{"formula": "Sn5Ge2Si3", "sg": "R3m", "xc": "rev-vdW-DF2", "ΔEf [eV per atom]": 0.19}
{"formula": "ZnCdMgS3", "sg": "R3m", "case": "[11-20] axis strained uniaxially by -2%", "xc": "r2SCAN", "frequency of the lowest Γ-point optical mode (negative values denote imaginary frequencies) [cm^-1]": 43.58, "relative permittivity εr (electronic contribution, averaged over directions)": 4.823, "n∞ (orientational average)": 2.196}
{"formula": "La2CrMoO8", "sg": "C2", "case": "+1% uniaxial strain along [001]", "xc": "TM", "total magnetic moment per atom [μB per atom]": 0.17}
{"formula": "RbCl2", "sg": "I4/mmm", "case": "at the lattice parameters of CsCl2", "xc": "HSE06", "computed band gap Eg [eV]": 3.81}
{"formula": "tetragonal strontium dicarbide", "case": "+1% biaxial strain in (100), no Poisson relaxation", "xc": "PET-OMat-S (machine-learned potential)", "strain energy [meV per atom]": 1.751, "average of the two in-plane principal stresses (tension taken as positive) [GPa]": 1.393}
{"formula": "BaZrAs2O8", "sg": "C2/m", "xc": "HSE06", "computed direct gap Eg,dir [eV]": 5.743}
{"formula": "HfPtCu2", "sg": "P4/mmm", "xc": "PBEsol", "remark": "without LO-TO splitting", "maximum zone-center phonon frequency (no LO-TO splitting) [cm^-1]": 190}
{"formula": "AlWO4", "sg": "Cmmm", "case": "[001] axis strained uniaxially by -1.5%", "xc": "PET-OMat-S (machine-learned potential)", "remark": "doubtful: it relaxed to a cell whose proportions differ from the given one's by over 8%", "volume per atom [Å³/atom]": 10.5, "expt.": "unstrained AlWO4 (C2/m): volume = 9.78 Å³/atom (diffraction)"}
{"formula": "Cd3BeS4", "sg": "P-43m", "xc": "PBEsol", "computed band gap Eg [eV]": 1.68}
{"formula": "L10 iron platinum", "xc": "MS-PBEl", "volume per atom [Å³/atom]": 13.7, "expt.": "volume = 13.70 Å³/atom (diffraction)"}
{"formula": "Pb2AlTaO6", "sg": "Fm-3m", "case": "on the lattice of Ba2AlTaO6", "xc": "LDA", "computed direct gap Eg,dir [eV]": 2.593}
{"formula": "4H-zinc sulphide", "case": "external pressure of 7.5 GPa", "xc": "PET-OMat-S (machine-learned potential)", "lattice thermal conductivity at room temperature, averaged over x, y and z [W m-1 K-1]": 31.23, "in-plane (⊥ c) lattice thermal conductivity at room temperature [W m-1 K-1]": 32.54, "c-axis κ_lat at room temperature [W m-1 K-1]": 28.62, "mean phonon thermal conductivity κph at room temperature, excluding phonon-isotope scattering [W m-1 K-1]": 36.10, "expt.": "ZnS (F-43m) at ambient pressure: thermal conductivity = 27 W/(m K) (m-ZnS grade); ZnS (cubic, F-43m) at ambient pressure: thermal conductivity = 0.27 W/(cm K) (300 K); ZnS (wurtzite, P63mc) at ambient pressure: thermal conductivity = 27 W/(m K) (in the basal plane)"}
{"formula": "HgCu2GeS2Se2", "sg": "Fmm2", "xc": "LDA", "remark": "doubtful: it includes the strain energy of another functional's geometry", "ΔEf [eV per atom]": -0.30}
{"formula": "Ba3MgO", "sg": "Pm-3m", "xc": "SevenNet-0 (machine-learned potential)", "K0 [GPa]": 35}
{"formula": "ordered Sn0.25Si0.75", "sg": "Cmcm", "xc": "SCAN+rVV10", "volume per atom [Å³/atom]": 23.2}
{"formula": "Pt2YBa", "sg": "P4/mmm", "xc": "PBEsol", "C13 [GPa]": 51.14, "C33 [GPa]": 138.7, "C44 [GPa]": 21.48, "Drude plasma energy ħω_p averaged over directions [eV]": 4.797, "in-plane Drude plasma frequency [eV]": 5.187, "c-axis Drude plasma frequency [eV]": 3.902}